| compound | space group | system | observed | functional | remark | result |
|---|---|---|---|---|---|---|
| GaSI7 | Pc, no. 7 | - | - | HSEsol | - | heat of formation -0.2 eV atom⁻¹ |
| MgZr4N6 | C2/m, no. 12 | - | - | HSE06 | - | static dielectric constant 58 |
| MgPtO3 | R3c, no. 161 | - | - | HSE06 | - | computed smallest valence-to-conduction band separation at the same k-point 2.82 eV |
| Rb2LiSi4As5Te2 | Cmc21, no. 36 | - | - | LDA | - | ρ 4.14 g cm⁻³ |
| Ba2LaAs2Cl | P-3m1, no. 164 | (0001)-oriented surface | - | r2SCAN | - | surface energy per unit area 0.4 J/m2 |
| KMnHTe | P3m1, no. 156 | - | - | r2SCAN+rVV10 | - | zone-center phonon frequency shift due to spin-phonon coupling 6 cm-1; lowest zone-center optical mode frequency found in either magnetic configuration 93 cm-1 |
| CsZn2SnP3 | Ama2, no. 40 | - | - | r2SCAN | - | ρ 4.63 g cm⁻³; cohesion energy 2.82 eV atom⁻¹ |
| LaAgO2 | P63/mmc, no. 194 | - | - | r2SCAN | - | heat of formation -2.4 eV atom⁻¹ |
| Ra4Ba4PtHf7O24 | P-3m1, no. 164 | - | - | r2SCAN+rVV10 | - | net spin moment 0.0 μ_B/atom |
| RaSnF6 | R-3, no. 148 | - | - | r2SCAN | - | shear modulus G 24 GPa; Young's modulus (Y) 60 GPa |
| CuNiO2 | Cmmm | carriers: holes | - | HSE06 | without spin-orbit coupling | smallest HSE06-calculated vertical energy distance from the hole band to the next band near the VB edge 1.37 eV |
| K2ReN3 | Cmcm, no. 63 | - | - | r2SCAN | - | net spin moment 0.0 μ_B/atom |
| AlVO4 | C2/m | wavelength: 266, thickness: 1000, diameter: 30, bias: 2, gap: HSE06, bands: semilocal | - | a photodiode's simulation (drift-diffusion, with HSE06's gap and AMSET on r2SCAN's bands) | - | quantum efficiency η at λ = 266 nm 100 %; saturation photocurrent density 542.1 A/cm² |
| chalcopyrite BeSnP2 | - | temperature: 300 | - | r2SCAN | - | lattice thermal conductivity κ_L in the c direction at 300 K from the phonon BTE with the r2SCAN functional 33.05 W/(m K); r2SCAN isotope effect P = (κ_pure − κ_nat)/κ_nat on the lattice thermal conductivity at 300 K 18.2 % |
| 3R-tungsten(IV) sulfide | - | temperature: 300 | WS2 (P63/mmc): thermal conductivity 2.9 W/(m K) (along c, 295 K, frequency-domain thermoreflectance) | r2SCAN+rVV10 | - | lattice thermal conductivity κ_L in the c direction at 300 K from the phonon BTE with the r2SCAN functional 2.67 W/(m K); κ_L enhancement of the isotopically pure crystal over natural abundance at 300 K in r2SCAN with van der Waals interactions 35.7 % |
| Zn2AlTaN4 | I-4, no. 82 | temperature: 300 | - | HSE06 | - | κ_L,c (300 K, BTE, HSE06) 45.13 W/(m K) |